DFT results

* Mg₆RhAg [#139], neutral Rh-on-Mg antisite (RhMg) (13-fold site), 72-atom supercell: DFT-PBEsol density of electronic states g(E) within roughly 0.4 eV on either side of the Fermi level 0.373 states/eV per atom
* CsCl-type ScCo, Al on the Co site (AlCo), 1 in every 16 substituted: DFT-r2SCAN substitutional energy -0.52 eV
* BaLuAgS₃ [#63]: DFT-r2SCAN median of the optical transition energies 6.035 eV
* ScFe₄Si₂ [#136]: DFT-r2SCAN density of electronic states g(E) within roughly 0.4 eV on either side of the Fermi level 0.745 states/eV per atom, spin polarization ratio near the Fermi energy -14.69 %, maximum atom-resolved spin moment 1.926 μB
* La2AsTe [R-3m], (11-20) surface, 11.0 Å film: HSE12 theoretical band gap 0.00 eV
* Pd₁₄AuBi [#123], neutral Au-on-Pd antisite (AuPd) (site 4 of 5), 32-atom cell, μ_i = μ_i(pure element): r2SCAN+SOC (remark: doubtful: it includes the strain energy of another functional's geometry) formation energy -0.30 eV
* LuWO₄Cl [#2], neutral Lu vacancy (VLu), 42-atom supercell: DD-r2SCANH theoretical gap between the highest occupied and lowest unoccupied levels 3.072 eV, net μ_spin per cell 1 μB, maximum atom-resolved spin moment 0.501 μB
* Hf₂WTiO₈ [#35]: DFT-HSE06 magnetization M 0.17 μB/atom
* B₅P₂AsBiSb [#1]: PBEsol+D3(BJ) conduction-band effective mass 0.27 m_e
* Ag7Cu [Cmmm], (100) surface, 15.5 Å film: DFT-r2SCAN E_surf 1.08 J m⁻²
* boron nitride (BN) [#187]: r2SCAN+rVV10 V/N 8.8 Å³/atom [observed: BN (F-43m): volume 5.91 Å³/atom (diffraction)]
* Cs₂NiCl₅ [#107], neutral Cl vacancy (VCl) (site 1 of 2), 32-atom cell, μ_i = μ_i(pure element): SevenNet-l3i5 (machine-learned potential) formation energy -0.08 eV
* La₈RuIrPt₂ [#10], neutral interstitial Ru (Ruᵢ), 24-atom cell, μ_i = μ_i(pure element): DFT-r2SCAN formation energy -0.35 eV
* In5NP4 [I-4], neutral N-on-P antisite, 30-atom cell, from the pure elements: PET-OMat-S (machine-learned potential) formation energy 1.17 eV
* MgNi9Sb2 [P4/mmm], neutral Sb vacancy, 48-atom cell: DFT-r2SCAN density of electronic states g(E) within roughly 0.4 eV on either side of the Fermi level 0.718 states/eV per atom, spin polarization ratio near the Fermi energy -27.91 %, net μ_spin per cell 6.643 μB, maximum atom-resolved spin moment 0.573 μB
* Sc₂CrSbO₈ [#65], Ca on the Sc site (CaSc), 1 in every 8 substituted: DFT-HSE06 (remark: doubtful) net μ_spin per cell 3 μB
* ordered WS₁.₅Te₀.₅ [#156], As on the S site (AsS) (site 2 of 6), 1 in every 18 substituted: PET-OMAD-S+D3(BJ) (machine-learned potential) substitutional energy 1.58 eV
* HgZnS2, (100) film, about 10 Å thick (on the ordered crystal's own axes), with Se for the outermost S: DFT-r2SCAN IP 5.86 eV
* BeO [F-43m], N substituting for O, 1 in 27: SCAN+rVV10 net μ_spin per cell 1 μB, maximum atom-resolved spin moment 0.469 μB
* Sc₅RhAu₄ [#123]: DFT (LDA) density of electronic states g(E) within roughly 0.2 eV on either side of the Fermi level 0.741 states/eV per atom
* Y₂Cu₃GaGe₄ [#21], Ag on the Cu site (AgCu) (4-fold site), 1 in every 9 substituted: PET-OMat-S (machine-learned potential) substitutional energy 0.25 eV
* La₂CoPt₃Ge₄ [#21]: DFT-HSE06 density of electronic states g(E) within roughly 0.4 eV on either side of the Fermi level 0.386 states/eV per atom, spin polarization ratio near the Fermi energy -6.41 %, maximum atom-resolved spin moment 1.915 μB
* Ca₂ScBiO₆ [#14]: DFT-HSE06 smallest interatomic separation 2.081 angstrom
* (001)-oriented Sc₅TiIn₆ surface [#71], thickness t = 13.3 Å: DFT-r2SCAN magnetization M 0.24 μB/atom
* (100)-oriented Mg₂CuInS₄ surface [#121], thickness t = 11.2 Å: r2SCAN+D4 conduction band minimum below the vacuum level 3.58 eV
* In₃Ga₄P₅As₂ [#8], neutral P-on-In antisite (PIn) (site 3 of 3), 42-atom supercell: DFT-r2SCAN theoretical widest gap in the density of states around E_F 0.263 eV, theoretical gap between the highest occupied and lowest unoccupied levels 0.143 eV
* Zr2CrTi2Mn [Cmcm]: DFT-PBEsol mean bond length at the Ti site for 12-fold coordination 2.808 angstrom
* (110)-oriented MgRh₂In surface [#225], thickness t = 4.4 Å: vdW-DF3-opt1 electron work function 4.47 eV
* ZrCoSi [#63]: PBEsol+DMFT theoretical band gap 0.00 eV
* InGa2P3 [C2/m], (100) surface, 17.9 Å film: DFT-r2SCAN IP 4.77 eV
* Pt3Cu7 [P-1], neutral Cu vacancy (site 1 of 4), 30-atom cell, Pt-rich: DFT-PBEsol formation energy 1.33 eV
* (100)-oriented ordered CdSe₀.₂Te₀.₈ surface [#44], thickness t = 9.1 Å: DFT-r2SCAN IP 5.64 eV